crystal & symmetry & system & theory & remark & result & measured \\
\hline
HfZrSi$_{2}$O$_{8}$ & I$\bar{4}$ & -2.4% (001) biaxial strain & PET-OMat-S (machine-learned potential) & - & V/N 9.7 Å^3/atom & - \\
moissanite-6H (carborundum) & - & - & SevenNet-0 (machine-learned potential) & - & V/N 10.5 Å^3/atom & volume = 10.36 Å³/atom (6-layer polytype, diffraction) \\
MgSiPBi & I2$_{1}$2$_{1}$2$_{1}$ & - & r2SCAN+D4+SOC & - & V/N 25.8 Å^3/atom & - \\
magnesium cadmium beryllium telluride (MgCd$_{2}$Be$_{2}$Te$_{5}$) & I$\bar{4}$m2 & - & r²SCAN & - & V/N 29.5 Å^3/atom & - \\
Zn$_{2}$Cd$_{4}$SeTe$_{5}$ & P3m1 & - & GGA-PBEsol & - & K$_{0}$ 45 GPa & - \\
silver manganese gallium selenide (AgMn$_{2}$GaSe$_{4}$) & I$\bar{4}$2m & with the lattice vectors of AgCd$_{2}$GaSe$_{4}$ & r²SCAN & - & largest local spin magnetic moment μ$_{spin}$ 4.540 μB & - \\
intermetallic CdRhNiPb & F$\bar{4}$3m & - & MACE-MPA-0 (machine-learned potential) & - & arithmetic mean of the Voigt and Reuss shear moduli 15.24 GPa; VRH-averaged elastic modulus E 43.62 GPa; single-crystal elastic constant C11 112.2 GPa; single-crystal elastic constant C12 101.3 GPa; single-crystal elastic constant C44 29.43 GPa; Poisson's ratio from the Hill-averaged bulk and shear moduli 0.431 & - \\
ordered VI$_{1.25}$Br$_{0.75}$ & Cm & - & PBEsol+DMFT & not the ground state & max. long-lived d moment (PM state) 3.016 μB; maximum instantaneous local moment of a d shell 3.110 μB & - \\
intermetallic MgTaRh$_{2}$ & I4/mmm & - & vdW-DF-cx & - & density of states N(E) averaged over approximately E$_{F}$ ± 0.2 eV 0.410 states/eV per atom; average electron speed at the Fermi level 4.888 10⁵ m/s & - \\
intermetallic TiV$_{2}$Ir & F$\bar{4}$3m & - & r²SCAN & - & intrinsic resistivity at 300 K 11.9 μΩ cm & - \\
vanadium bismuth oxide (VBiO$_{5}$) & C2/c & +1.5% (001) biaxial strain & HSE & - & calculated lowest direct band-gap energy E$_{dir}$ 2.278 eV & - \\
lanthanum copper phosphide (LaCuP) & P6$_{3}$/mmc & - & SCAN & - & E$_{form}$ -1.12 eV atom⁻¹ & - \\
BaSeI & Immm & - & GGA-PBEsol & - & conduction-band effective mass 0.82 m_0 & - \\
tellurium(IV) oxide & Fdd2 & - & r²SCAN & - & V/N 16.0 Å^3/atom & TeO2 (P41212): volume = 14.70 Å³/atom (diffraction) \\
Si2N2O & Cmc21 & - & r²SCAN & - & E$_{form}$ -1.83 eV atom⁻¹ & formation enthalpy = -887.5 kJ/mol (sinoite, 298.15 K) \\
BaSrH$_{3}$Br & C2/m & - & r²SCAN & - & E$_{form}$ -1.17 eV atom⁻¹ & - \\
aluminum gallium titanium oxide (AlGa$_{3}$TiO$_{8}$) & Cm & at p = 15 GPa & PET-MAD-S 1.6 (machine-learned potential) & - & V/N 9.8 Å^3/atom & - \\
intermetallic NiInBi & P6$_{3}$mc & - & GGA-PBEsol & - & lowest q = 0 optical phonon frequency ν$_{opt}$ (minus sign if imaginary) 51.87 cm^-1 & - \\
strontium pyrotantalate & C2/m & - & HSE & - & V/N 17.8 Å^3/atom & Sr2Ta2O7 (Cmc21): volume = 13.84 Å³/atom (diffraction) \\
potassium aluminum silicide (KAlSi) & P$\bar{6}$m2 & - & PET-MAD-S 1.6 (machine-learned potential) & - & lowest q = 0 optical phonon frequency ν$_{opt}$ (minus sign if imaginary) 116.5 cm^-1 & - \\
Li$_{3}$ClIBr & Cc & - & LDA & - & V/N 23.9 Å^3/atom & - \\
Au2AlBSe4 & I-4 & - & PET-MAD-S 1.6 (machine-learned potential) & - & lowest q = 0 optical phonon frequency ν$_{opt}$ (minus sign if imaginary) -35.70 cm^-1 & - \\
3R-molybdenum(IV) telluride & R3m & +1.5% (0001) biaxial strain & LDA & - & strain energy per atom 5.063 meV per atom; average in-plane stress (σ$_{xx}$ + σ$_{yy}$)/2 (tensile > 0) 2.251 GPa & - \\
AlInGa2N2As2 & No. 6 & (001) plane strained biaxially by +3% & r²SCAN & without LO-TO splitting & ω$_{max}$(Γ) 555 cm^-1 & - \\